Simulation summary

Nb2 O15 Pb2 Se4 in #15
functional: rVV10
lattice parameter a: 26.978 Å
b: 7.057 Å
lattice constant c: 7.745 Å
unit-cell angle β: 93.94 deg

nickel orthosilicate spinel
functional: r²SCAN0
lattice parameter a: 8.006 Å
expt.: a = 8.042 Å (spinel, X-ray powder diffraction)

α-gallium telluride, lattice parameters and atomic positions from r2SCAN+rVV10
functional: QSGW with the vertex
calculated bandgap energy: 1.96 eV
expt.: band gap 1.8 eV (layered, 0 K)

alpha-pentatantalum trisilicide in #140
functional: PET-OMat (a learned potential that was trained on PBE), at its own relaxed structure and not DFT's
cell volume per atom: 16.0 Å³ per atom
expt.: volume 15.44 Å³/atom (diffraction)

half-Heusler titanium nickel tin
functional: optB88-vdW
cell volume per atom: 17.4 Å³ per atom
expt.: volume 17.47 Å³/atom (diffraction)

Ca2Mg5Si8O22(OH)2 in C2/m
functional: r²SCAN+D3
lattice parameter a: 9.779 Å
b: 17.969 Å
lattice constant c: 5.260 Å
unit-cell angle β: 104.87 deg

orthorhombic cesium lead bromide
functional: r²SCAN+D4
bulk modulus B: 19 GPa
expt.: bulk modulus 15.5 GPa

C14 YOs2
functional: optB86b-vdW
cell volume per atom: 17.8 Å³ per atom

zircon-type scandium phosphate
functional: DFT (r2SCAN)
E_coh: 6.29 eV per atom

BaIrO3 in Pm-3m
functional: LAK
lattice parameter a: 4.079 Å
expt.: a = 4.101 Å (diffraction)

tetraindium triselenide in #58
functional: HSEsol
cell volume per atom: 27.2 Å³ per atom

nickel
functional: HSE06+D3
net spin moment: 0.84 μB/atom
expt.: saturation moment per atom 0.616 μB (near 0 K)

Ba1 Gd2 O5 Zn1 in #62
functional: revPBE
calculated bandgap energy: 2.69 eV

luberoite (Pt5Se4)
functional: rev-vdW-DF2
cell volume per atom: 18.9 Å³ per atom
expt.: volume 18.35 Å³/atom (diffraction)

cubic tricobalt tetroxide
functional: DFT (PBEsol)
isotropic modulus of rigidity: 82.5 GPa
isotropic modulus of elasticity E: 221 GPa
aggregate Poisson's ratio: 0.341
single-crystal elastic constant C11: 333 GPa
single-crystal elastic constant C12: 181 GPa
single-crystal elastic constant C13: 181 GPa
expt.: shear modulus 83.7 GPa (polycrystal, 295 K, resonant ultrasound spectroscopy), Young's modulus 219 GPa (polycrystal, 295 K, resonant ultrasound spectroscopy), Poisson's ratio 0.308 (polycrystal, 295 K, resonant ultrasound spectroscopy)

zinc-blende boron phosphide
functional: PET-MAD, Reuss's bound at 300 K, on a structure that the potential relaxed and DFT didn't
bulk modulus B: 165 GPa
expt.: bulk modulus 169 GPa

Au2 Ti1 in #139
functional: vdW-DF2
formation energy per atom: -0.38 eV per atom

GdCd4O(BO3)3 in Cm, on the r2SCAN structure
functional: r²SCAN0
calculated minimum direct band gap: 4.87 eV

chalcopyrite ZnSnP2 in I-42d
functional: DFT (PBE)
ε∞: 12.5
expt.: electronic permittivity 8.08 (chalcopyrite, 300 K)

Al2 Li3 in #166
functional: PBE0
formation energy per atom: -0.22 eV per atom

holmium manganite in #185
functional: HSEsol
bulk modulus B: 185 GPa

Bi12 O20 Ti1 in #197
functional: DFT (PBE)
calculated minimum direct band gap: 2.79 eV

aluminum nitride, using the r²SCAN-relaxed structure
functional: r²SCAN0
calculated minimum direct band gap: 6.74 eV
expt.: band gap 6.2 eV (2H, direct)

rock-salt SrO in Fm-3m
functional: DFT (r2SCAN)
single-crystal elastic constant C33: 184 GPa
single-crystal elastic constant C44: 55.4 GPa
single-crystal elastic constant C66: 55.4 GPa
expt.: C44 59 GPa (cubic, single crystal, 300 K)